Computed values

| Compound | Symmetry | Case | expt. | Theory | Remark | Result |
|---|---|---|---|---|---|---|
| ScSi$_{2}$O$_{6}$ | P2$_{1}$/m | - | - | r2SCAN | - | formation energy per atom -3.08 eV atom⁻¹ |
| Ga3AlO6 | C2/m | - | Al0.5Ga1.5O3 (alloy, monoclinic beta, C2/m): band gap 5.15 eV (film, XPS energy loss onset) | r2SCAN | - | theoretical VBM–CBM gap 3.47 eV |
| SrNiIrO$_{6}$ | P312 | (10$\bar{1}$1) slab | - | r2SCAN+U | may be polar | specific surface energy 0.82 J/m² |
| BiBO$_{3}$ | P6$_{3}$22 | - | - | r2SCAN+rVV10 | - | formation energy per atom -2.00 eV atom⁻¹ |
| TaCN$_{3}$ | P6$_{3}$/m | - | - | r2SCAN+rVV10 | - | formation energy per atom -0.62 eV atom⁻¹ |
| Cs$_{2}$TlFeF$_{6}$ | Fm$\bar{3}$m | - | - | r2SCAN+U | - | mean atomic volume 19.6 Å³ per atom |
| CaVO$_{3}$F | Pnma | - | - | r2SCAN | - | formation energy per atom -3.14 eV atom⁻¹ |
| CaCu$_{3}$SnTc$_{3}$O$_{12}$ | Pmmn | - | - | r2SCAN+U | - | mean atomic volume 10.7 Å³ per atom |
| Li2Fe3Si3 | P4/nmm | (001) surface | - | r2SCAN | - | work function φ 3.56 eV |
| AsF$_{3}$ | Pna2$_{1}$ | - | - | r2SCAN+rVV10 | - | mass per unit volume 3.65 g/cm3; E$_{coh}$ 3.73 eV atom⁻¹ |
| InTiF$_{4}$ | P2$_{1}$ | - | - | r2SCAN+U | - | mean atomic volume 18.5 Å³ per atom |
| NiGe$_{2}$O$_{5}$ | P$\bar{1}$ | - | - | HSE06 | - | theoretical VBM–CBM gap 4.22 eV |
| SnVO$_{2}$ | Cmcm | - | - | r2SCAN+U+rVV10 | - | mean atomic volume 15.8 Å³ per atom |
| FePdSi | Pnma | - | - | r2SCAN | - | mean atomic volume 13.0 Å³ per atom |
| Y$_{2}$Te$_{2}$S | Pbcn | - | - | r2SCAN+rVV10 | - | mass per unit volume 5.01 g/cm3; decomposition energy ΔE$_{d}$ (compound minus competing phases) 64 meV/atom; E$_{coh}$ 5.22 eV atom⁻¹ |
| Tl$_{2}$SnS$_{3}$ | Pnma | - | Tl2SnS3 (C2/m): volume 27.15 Å³/atom (diffraction) | r2SCAN+rVV10 | - | mean atomic volume 26.1 Å³ per atom |
| V$_{2}$O(PO$_{4}$) | C2/c | - | - | PBE0 | - | formation energy per atom -2.65 eV atom⁻¹ |
| TiGe$_{2}$N$_{4}$ | P$\bar{3}$m1 | no spin | - | r2SCAN | - | mean atomic volume 11.5 Å³ per atom |
| Cu5Te2F | P321 | - | - | r2SCAN+rVV10 | - | formation energy per atom -0.37 eV atom⁻¹ |
| Cr$_{2}$Si | Pmmn | - | - | r2SCAN+rVV10 | - | net spin moment 0.00 μB per atom |
| CoPd$_{3}$S | R$\bar{3}$c | - | - | r2SCAN | - | maximum local moment m$_{max}$ 1.85 Bohr magnetons; magnetization 0.00 T; abs((N_↑ − N_↓)/(N_↑ + N_↓)) at E$_{F}$ 0.00 %; energetic preference for ferromagnetism over the lowest-lying alternative ordering -6 meV per magnetic atom |
| MnP-type PtGe | Pnma | (101) slab | - | r2SCAN | - | specific surface energy 1.16 J/m² |
| NO$_{2}$ | Pnma | (301) slab | - | r2SCAN+rVV10 | perhaps lowered by a distortion | specific surface energy 0.18 J/m² |
| In$_{3}$SnGeBiAs$_{2}$ | R3m | - | - | r2SCAN | - | compression modulus 49 GPa |
| Na$_{5}$SnP$_{3}$ | P2$_{1}$/c | - | - | HSE06 | - | net spin moment 0.00 μB per atom |
| DyZr$_{3}$N$_{2}$ | P$\bar{1}$ | - | - | r2SCAN | - | mean atomic volume 17.1 Å³ per atom |
| Ba$_{2}$CrOsO$_{6}$ | P6$_{3}$mc | - | - | r2SCAN | - | formation energy per atom -2.42 eV atom⁻¹ |
| Cu$_{2}$NiS$_{2}$ | P$\bar{4}$2$_{1}$m | - | - | r2SCAN | - | net spin moment 0.00 μB per atom |
| Au$_{2}$GeSiP$_{2}$ | P1 | - | - | r2SCAN+rVV10 | - | modulus of rigidity 52 GPa; elastic modulus (E) 133 GPa |
| Sr4Ca2PbSnO2 | Cmmm | start: HSE06 | - | G0W0 from HSE06 with spin-orbit coupling | - | class margin from G₀W₀ quasiparticle energies 0.27 eV; signed inversion gap at the G0W0 level (negative when bands are inverted) -0.27 eV; lasting inversion energy from one-shot GW -0.27 eV |
| L12 NbRh$_{3}$ | - | species: B Ge Re Ru Si Sn | - | r2SCAN | - | energy released by reaction with elemental solid B 0.53 eV per B atom; first-step mass gain due to B uptake 8.1 %; reaction energy with solid Ge, positive when exothermic 0.64 eV per Ge atom; first-step mass gain due to Ge uptake 54.3 %; energy given off on taking up solid Re 0.06 eV per Re atom; first-step mass gain due to Re uptake 639.8 % |
| K$_{2}$VO$_{2}$S | Cmcm | - | - | r2SCAN+rVV10 | - | formation energy per atom -2.06 eV atom⁻¹ |